With HSE06, we obtain for MgPb<sub>3</sub>Sn<sub>2</sub>Te<sub>6</sub> (C2/m) (at 4 GPa) a calculated minimum vertical band gap of 0.742 eV.
With PBEsol, we obtain for LiRhSiTi (F-43m) an electron effective mass m* of 0.72 mₑ.
With SevenNet-0 (machine-learned potential), we obtain for AgAlO<sub>2</sub> (Pna2<sub>1</sub>) a cell volume per atom of 13 Å³ per atom. Experiment gives it a volume of 12.73 Å³/atom (diffraction).
Calculations on BrH phase III (at 1.5 GPa) with rVV10 yield a frequency of the lowest Γ-point optical mode (negative values denote imaginary frequencies) of 59.16 cm⁻¹.
Calculations on HfS<sub>6</sub>TiZr (P3m1) (+1.5% uniaxial strain along [11-20]) with rVV10 (remark: doubtful: the cells may differ in a second way, such as a distortion that only some of them made, so their differences needn't come from the stated change) yield a calculated minimum vertical band gap of 0.409 eV.
Calculations on Cs2CaCd2Te4 (C2/m) with SOGGA11 yield a ΔE<sub>f</sub> of -1.0 eV per atom.
Calculations on CaO<sub>3</sub> (Aea2) with r²SCAN yield an orientationally averaged effective hole mass (harmonic average) of 1.981 mₑ.
Calculations on SrPd2P2 (P4/mmm) with r²SCAN yield a ΔE<sub>f</sub> of -0.9 eV per atom.
With r²SCAN, we obtain for BiLa<sub>3</sub>O<sub>12</sub>Sc<sub>4</sub> (P1) (-2% biaxial strain in the (001) plane) an energy relative to the unstrained structure of 8.386 meV per atom and a ⟨σ<sub>∥</sub>⟩ (tension positive) of -5.127 GPa.
With PET-OMat-S (machine-learned potential), we obtain for CuGa<sub>2</sub>Pt<sub>2</sub> (P-3m1) a ΔE<sub>f</sub> of -0.5 eV per atom.
With MACE-MPA-0 (machine-learned potential), we obtain for C<sub>2</sub>Ta<sub>3</sub> (R-3m) a cell volume per atom of 13 Å³ per atom.
With SevenNet-l3i5+D3(BJ) (machine-learned potential), we obtain for CaI<sub>4</sub>K<sub>2</sub> (C2/m) (remark: doubtful: it relaxed to a cell whose proportions differ from the given one's by over 8%) a bulk modulus of 14 GPa.
Calculations on cubic perovskite BaMoO<sub>3</sub> (-3% uniaxial strain along [111]) with PBEsol+DMFT yield a largest long-lived d-shell local moment in the paramagnetic state of 0.560 Bohr magnetons, an instantaneous d-shell moment (maximum over sites) of 1.792 Bohr magnetons and a mass enhancement m*/m of 1.571.
Calculations on AuPdSi<sub>2</sub>Sr (I-4m2) with r²SCAN yield a cell volume per atom of 19 Å³ per atom.
Calculations on AgAu2TeSe3Br (Cm) with r²SCAN yield an orientationally averaged effective hole mass (harmonic average) of 0.739 mₑ and an enthalpy of mixing ΔH<sub>mix</sub> from the R3m end members Ag<sub>3</sub>TeSe<sub>3</sub>Br and Au<sub>3</sub>TeSe<sub>3</sub>Br of -5.077 meV per atom.
With PET-OMat-S (machine-learned potential), we obtain for Hg<sub>2</sub>MgS<sub>2</sub>Te<sub>2</sub>Zn (Fmm2) a ΔE<sub>f</sub> of -0.5 eV per atom.
Calculations on orthorhombic tridymite (O<sub>2</sub>Si) (C222<sub>1</sub>) (at 1.5 GPa) with Vashishta (force field) yield a cell volume per atom of 14 Å³ per atom. In the lab, O2Si (C2221) at ambient pressure shows a volume of 15.08 Å³/atom (diffraction).
With r²SCAN, we obtain for GaPt<sub>8</sub> (I4/mmm) a ΔE<sub>f</sub> of -0.2 eV per atom.
Calculations on ordered Ti<sub>3</sub>In<sub>0.5</sub>Ga<sub>0.5</sub> (P-6m2) with r²SCAN yield a density of states within about 0.2 eV of the Fermi energy of 0.812 states/eV per atom.
With PBEsol, we obtain for Ra3CaO4 (Cmmm) a modulus of rigidity (Hill average) of 32.62 GPa, an aggregate Young's modulus Y (VRH) of 85.11 GPa, a VRH Poisson's ratio of 0.304, a speed of sound (longitudinal, polycrystalline) of 3.828 km/s and a polycrystalline shear wave velocity of 2.030 km/s.
Calculations on Br<sub>6</sub>Pb<sub>2</sub>Sn (R-3m) (at 3 GPa) with LDA yield a frequency of the lowest Γ-point optical mode (negative values denote imaginary frequencies) of 26.53 cm⁻¹.
With PET-OMAD-S (machine-learned potential), we obtain for Ti2VAu (Ama2) a bulk modulus of 154 GPa.
With r²SCAN+D3(BJ), we obtain for TiSn3Se8 (P2/m) (+1.2% uniaxial strain along [100]) a calculated band gap of 0.0 eV.
With r²SCAN, we obtain for As<sub>2</sub>HfRu<sub>2</sub> (I4/mmm) (on the lattice of HfRu2P2) (remark: without LO-TO splitting) a top zone-centre optical mode of 445 cm⁻¹.